Calculated properties

Calculations on Al substituting for Zn (site 2 of 6) in Zn6S5Te in P3m1 (1 in 18) with DFT-PBE yield a lattice constant a of 3.961 Å, a lattice constant c of 19.43 Å, a mean distance from the doped site to its 4 nearest neighbours of 2.325 Å and a change in volume per atom of 1.477 %.
Calculations on ordered Sn₀.₂Si₀.₃Ge₀.₅ in No. 5 with DFT-PBEsol yield a lattice constant a of 12.83 Å, a lattice constant b of 5.760 Å and a lattice constant c of 9.072 Å.
With rVV10, we obtain for MoSeTe in No. 186 a lattice constant a of 3.477 Å, a lattice constant c of 13.63 Å, a density of 7.038 g/cm³, a mean distance to the nearest neighbour of 2.642 Å and a mean spacing of the layers of 6.817 Å.
With DFT-r2SCAN, we obtain for Sr3CrN3 in P63/m a lattice constant a of 7.789 Å, a lattice constant c of 5.225 Å, a density of 4.317 g/cm³, a mean distance to the nearest neighbour of 2.131 Å and a shortest distance between two atoms of 1.728 Å. When it is measured, a = 7.724, c = 5.249 Å (single crystal, single-crystal X-ray diffraction).
Calculations on a Sn atom occupying a Nb lattice site (site 2 of 2) in Nb₂YLaO₈ in No. 5 (site fraction 1/4) with DFT-PBEsol yield a lattice constant a of 7.176 Å, a lattice constant b of 11.13 Å, a lattice constant c of 5.154 Å, a mean distance from the doped site to its 4 nearest neighbours of 2.001 Å and a change in volume per atom of 0.929 %.
Calculations on rock-salt magnesium monosulfide in No. 225 with DFT-PBE yield a lattice constant a of 5.228 Å, a density of 2.620 g/cm³, a mean distance to the nearest neighbour of 2.614 Å and a mean distance from S to its 6 nearest neighbours of 2.614 Å. Experiment gives it a = 5.2 Å (cubic, 298 K) and a density of 2.7 g/cm³.
With DFT-PBEsol, we obtain for a Si atom occupying a P lattice site in zinc-blende gallium monophosphide (site fraction 1/16) a lattice constant a of 5.444 Å, a mean distance from the doped site to its 4 nearest neighbours of 2.363 Å and a change in volume per atom of 0.494 %.
Calculations on NiPtFe₂B₂ in No. 42 with DFT-PBE yield a lattice constant a of 4.385 Å, a lattice constant b of 7.248 Å, a lattice constant c of 7.511 Å, a density of 10.77 g/cm³, a mean distance to the nearest neighbour of 2.198 Å and a mean distance from Ni to its 4 nearest neighbours of 2.188 Å.
Calculations on In substituting for Mo (site 2 of 2) in WMoN2 in P3m1 (12.5% In) with DFT-PBE yield a lattice constant a of 2.864 Å, a lattice constant c of 11.70 Å, a mean distance from the doped site to its 6 nearest neighbours of 2.376 Å and a change in volume per atom of 2.083 %.
Calculations on Bi substituting for Ca in rock-salt CaSe in Fm-3m (1 in 16) with DFT-r2SCAN yield a lattice constant a of 5.961 Å, a mean distance from the doped site to its 6 nearest neighbours of 3.030 Å and a change in volume per atom of 0.901 %.
With DFT-PBEsol, we obtain for Sn₄Cu₃Au in No. 12 a lattice constant a of 12.49 Å, a lattice constant b of 4.194 Å, a lattice constant c of 7.221 Å, a density of 9.252 g/cm³, a mean distance to the nearest neighbour of 2.590 Å and a β of the conventional cell of 125.1 °.
Calculations on zinc-blende indium monoantimonide with DFT-r2SCAN yield a lattice constant a of 6.556 Å. In the lab, InSb (F-43m) shows a = 6.479 Å (zincblende).
Calculations on Zr₃Hf₂CN₄ in No. 8 with DFT-r2SCAN yield a lattice constant a of 5.618 Å, a lattice constant b of 3.244 Å and a lattice constant c of 13.35 Å.
Calculations on GaInNAs in No. 156 with DFT-PBE yield a lattice constant a of 3.713 Å and a lattice constant c of 6.616 Å.
With DFT-PBE, we obtain for SnCuAg in No. 139 a lattice constant a of 4.216 Å, a lattice constant c of 12.76 Å, a density of 8.493 g/cm³, a mean distance to the nearest neighbour of 2.740 Å and a shortest distance between two atoms of 2.711 Å.
With DFT-r2SCAN, we obtain for a B atom occupying a C lattice site (site 3 of 4) in ordered Si₂.₅Ge₀.₅C₂ in No. 8 (site fraction 1/12) a lattice constant a of 10.86 Å, a lattice constant b of 3.162 Å, a lattice constant c of 8.049 Å, a mean distance from the doped site to its 4 nearest neighbours of 1.965 Å and a change in volume per atom of 1.317 %.
Calculations on a Co atom occupying a Ni lattice site in nickel disilicide (NiSi₂) in No. 225 (site fraction 1/16) with DFT-PBEsol yield a lattice constant a of 5.380 Å, a mean distance from the doped site to its 8 nearest neighbours of 2.308 Å and a change in volume per atom of -0.358 %.
With DFT-PBEsol, we obtain for a C atom occupying a N lattice site (site 2 of 2) in beta-trisilicon tetranitride (doped with 6.25% carbon) a lattice constant a of 7.666 Å, a lattice constant c of 2.929 Å, a mean distance from the doped site to its 3 nearest neighbours of 1.803 Å and a change in volume per atom of 1.309 %.
With DFT-PBEsol, we obtain for ordered Sn₀.₉Si₀.₁ in No. 160 a lattice constant a of 4.547 Å and a lattice constant c of 55.79 Å.
With DFT-PBE, we obtain for Ga₃Nb in No. 69 a lattice constant a of 5.408 Å, a lattice constant b of 5.409 Å, a lattice constant c of 8.797 Å, a density of 7.797 g/cm³, a mean distance to the nearest neighbour of 2.704 Å and a mean distance from Ga to its 12 nearest neighbours of 2.844 Å.
Calculations on ferroelectric orthorhombic hafnium dioxide with DFT-PBEsol yield a lattice constant a of 5.223 Å, a lattice constant b of 5.018 Å, a lattice constant c of 5.041 Å, a density of 10.58 g/cm³, a mean distance to the nearest neighbour of 2.061 Å and a shortest distance between two atoms of 2.033 Å. Experimentally, HfO2 (tetragonal, P42/nmc) has a density of 10.1 g/cm³.
Calculations on a Cd atom occupying a Ga lattice site in Ga₂InAu₂ in No. 194 (doped with 25% cadmium) with DFT-r2SCAN yield a lattice constant a of 4.269 Å, a lattice constant c of 13.27 Å, a mean distance from the doped site to its 7 nearest neighbours of 2.847 Å and a change in volume per atom of 3.600 %.
Calculations on PtInGa in F-43m with DFT-PBEsol yield a lattice constant a of 6.170 Å, a density of 10.74 g/cm³, a mean distance to the nearest neighbour of 2.672 Å and a shortest distance between two atoms of 2.672 Å.
With DFT-PBE, we obtain for wurtzite aluminium nitride in No. 186 a lattice constant a of 3.129 Å, a lattice constant c of 5.016 Å, a density of 3.201 g/cm³, a mean distance to the nearest neighbour of 1.902 Å and a mean distance from Al to its 4 nearest neighbours of 1.905 Å. As measured, it has a = 3.111, c = 4.978 Å (wurtzite, bulk macrocrystals) and a density of 3.26 g/cm³ (point group 6mm).
With DFT-PBE, we obtain for a Ti atom occupying a Sc lattice site (site 2 of 2) in In₃Sc₂Y₃N₈ in No. 6 (site fraction 1/4) a lattice constant a of 6.373 Å, a lattice constant b of 3.678 Å, a lattice constant c of 11.18 Å, a mean distance from the doped site to its 4 nearest neighbours of 2.007 Å and a change in volume per atom of -0.249 %.
Calculations on wurtzite aluminum monophosphide in No. 186 with DFT-PBE yield a lattice constant a of 3.888 Å, a lattice constant c of 6.382 Å, a density of 2.304 g/cm³, a mean distance to the nearest neighbour of 2.382 Å and a mean distance from Al to its 4 nearest neighbours of 2.385 Å. Experimentally, AlP (cubic, F-43m) has a density of 2.4 g/cm³ (300 K).
Calculations on Sb substituting for Mo (next to 3 S and 3 Se) in Mo2S3Se in Pmn21 (12.5% Sb) with PBE+D3(BJ) yield a lattice constant a of 3.247 Å, a lattice constant b of 12.18 Å, a lattice constant c of 5.626 Å, a mean distance from the doped site to its 6 nearest neighbours of 2.600 Å and a change in volume per atom of 3.548 %.
Calculations on L1₁-ordered CuPt with DFT-PBEsol yield a lattice constant a of 2.697 Å, a lattice constant c of 12.76 Å, a density of 16.02 g/cm³, a mean distance to the nearest neighbour of 2.636 Å and a shortest distance between two atoms of 2.636 Å. Experimentally, it has a = 2.7, c = 12.9 Å (L1_1 (rhombohedral, ordered)). Experimentally, CuPt (rhombohedral mineral, R-3m) has a density of 15.63 g/cm³ (calculated from X-ray cell).
With DFT-r2SCAN, we obtain for Hf3As2S3 in P-62m a lattice constant a of 7.155 Å and a lattice constant c of 3.696 Å.
With DFT-PBEsol, we obtain for AlMg in No. 166 a lattice constant a of 3.010 Å, a lattice constant c of 14.62 Å, a density of 2.228 g/cm³, a mean distance to the nearest neighbour of 2.993 Å and a shortest distance between two atoms of 2.993 Å.
Calculations on an As atom occupying a Se lattice site (site 2 of 4) in W₃NbSe₈ in No. 187 (site fraction 1/24) with r2SCAN+rVV10 yield a lattice constant a of 3.345 Å, a lattice constant c of 25.94 Å, a mean distance from the doped site to its 3 nearest neighbours of 2.531 Å and a change in volume per atom of -0.372 %.
Calculations on a Hf atom occupying an In lattice site in Ga₅In₂P₇ in No. 44 (site fraction 1/4) with DFT-PBEsol yield a lattice constant a of 3.918 Å, a lattice constant b of 27.71 Å, a lattice constant c of 5.542 Å, a mean distance from the doped site to its 4 nearest neighbours of 2.482 Å and a change in volume per atom of -0.085 %.